Mo₂WTaN₄ (Pmm2) by PET-MAD-S 1.6 (machine-learned potential) → frequency of the lowest Γ-point optical mode (negative values denote imaginary frequencies) 78.24 cm-1
ZnMn₃N (Pm3̄m) by GGA-PBEsol → electronic DOS in a window of about ±0.2 eV centered on the Fermi energy 0.783 states/eV per atom, spin polarisation in the vicinity of the Fermi level -17.10 %, highest spin moment of any atom 1.142 μB [measured: ordered moment 1 μB (cubic, for Mn, 4.2 K, Mn II site)]
ordered Cd₀.₅Zn₀.₅S (F4̄3m) by GGA-PBE → volume 23.1 A^3/atom
PtIrSi₂ (P2₁/m), +1.5% biaxial strain in the (100) plane by PET-MAD-S 1.6 (machine-learned potential) → volume 15.1 A^3/atom
InGa2P3 (I-4m2), -3.6% uniaxial strain along [100], other dimensions held by r²SCAN → avg. NN distance rNN 2.367 angstrom, minimum first-shell coordination distance d_min of P 2.334 angstrom, largest P–ligand distance in the first coordination shell 2.504 angstrom
Ge₂Si (I4̄m2), +2% biaxial strain in the (110) plane, other dimensions held by GLLB-SC → average electron effective mass 0.27 m₀
CuBa₂TeSe₆ (I4/m) by GGA-PBEsol → elastic constant C33 60.51 GPa, elastic constant C44 9.85 GPa, Poisson's ratio (Voigt–Reuss–Hill average) 0.361, longitudinal sound velocity vl (polycrystalline) 3.416 km s⁻¹, shear sound speed (polycrystalline) 1.595 km s⁻¹, Debye characteristic temperature from elastic data 175.0 K
TiGe (F4̄3m) by GGA-PBE → volume 25.0 A^3/atom
NaMnBi (P4/nmm) by DFT-LDA → total magnetic moment per atom 0.00 μB/atom
ordered Sb₀.₅P₁.₅Al (P3m1) by GGA-PBE → volume 24.1 A^3/atom
Zr₂MoN₃ (P3̄m1) by PET-OMat-S (machine-learned potential) → Hill shear modulus 86.23 GPa, Young's modulus E in the Hill approximation 231.9 GPa, elastic constant C11 334.3 GPa, elastic constant C12 200.4 GPa, elastic constant C13 196.9 GPa, elastic constant C33 390.7 GPa
indium(II) selenide, two-dimensional structure, +4.8% biaxial strain in its plane by rSCAN → valence band maximum below the vacuum level 6.07 eV
Al₂TaSc (Pmn2₁), +2% biaxial strain in the (001) plane, other dimensions held by GGA-PBE → computed bandgap 0.00 eV
Zn₃K₂P₂I₂ (Ima2) by GGA-PBE → computed Eg (direct) 2.476 eV
ZnFe₂LiAs₂ (P4mm), +2% uniaxial strain along [001] by MACE-MPA-0 (machine-learned potential) → frequency of the lowest Γ-point optical mode (negative values denote imaginary frequencies) 99.31 cm-1
Zn₄HgS₃Se₂ (R3m) by GGA-PBEsol → volume 21.7 A^3/atom
α-molybdenum(III) chloride, -3.6% biaxial strain in the (001) plane by HSE06@PBE → highest spin moment of any atom 1.417 μB
PbTl₂Se₃ (C2/m) by PET-OMAD-S (machine-learned potential) (remark: without LO-TO splitting) → ω_max(Γ) 122 cm-1
K₂GeBr₆ (Fm3̄m) by PET-OMat-S (machine-learned potential) → frequency of the lowest Γ-point optical mode (negative values denote imaginary frequencies) -28.41 cm-1
Ti₄N₄SO (Cm), +1.12% shear strain between [001] and [010] by GGA-PBE → average electron effective mass 1.01 m₀
NaSbF6 (Fm-3m) by GGA-PBEsol → Poisson's ratio (Voigt–Reuss–Hill average) 0.320, longitudinal sound velocity vl (polycrystalline) 3.396 km s⁻¹, shear sound speed (polycrystalline) 1.749 km s⁻¹, Debye characteristic temperature from elastic data 219.6 K
tribarium tungstate (Fm3̄m) by GGA-PBEsol → average electron effective mass 0.65 m₀
In₈AsPSb₆ (Imm2), +0.75% uniaxial strain along [100] by PET-OMAD-S (machine-learned potential) → E_strain 0.327 meV per atom, uniaxial tensile stress (negative in compression) 0.423 GPa
ordered Sb₂S₁.₅Se₁.₅ (P2₁/m), -0.5% biaxial strain in the (001) plane by r²SCAN+D3(BJ) → computed Eg (direct) 1.201 eV [measured: Sb2S1.5Se1.5 (alloy, Pnma): band gap 1.33 eV (nanostructure, optical absorption)]
Mo₂NbGeSi₅ (Cm) by r²SCAN → electronic DOS in a window of about ±0.2 eV centered on the Fermi energy 0.295 states/eV per atom
aluminium trichloride (C2/m), +2% biaxial strain in the (001) plane, other dimensions held by r²SCAN+rVV10 → computed Eg (direct) 5.873 eV
ordered Al₀.₇₅Ga₀.₂₅Sb (P4̄3m), on the lattice of Al3GaBi4 by GGA-PBEsol → computed Eg (direct) 0.275 eV
RuCo4Si10 (C2/m), at 2 GPa by GGA-PBE → cell length a 12.17 angstrom, lattice parameter b 3.798 angstrom, c lattice constant 9.171 angstrom, mass density 5.242 g cm⁻³, avg. NN distance rNN 2.297 angstrom, minimum first-shell coordination distance d_min of Si 2.265 angstrom
PdRu (P4/mmm) by GGA-PBE → volume 14.5 A^3/atom
Ta (I4/mmm) by EAM (force field) → largest normal-mode wavenumber at the simulation cell's Brillouin-zone center 124.0 cm-1
AgCuIrRu (P4mm) by DFT-LDA → computed bandgap 0.00 eV
ordered Ba₀.₅Sr₀.₅F₂ (P4/nmm) by GGA-PBEsol → frequency of the lowest Γ-point optical mode (negative values denote imaginary frequencies) 64.25 cm-1, direction-averaged optical dielectric constant 2.349, long-wavelength refractive index n∞ averaged over polarisation directions 1.533, optical anisotropy Δn (ne − no) 0.003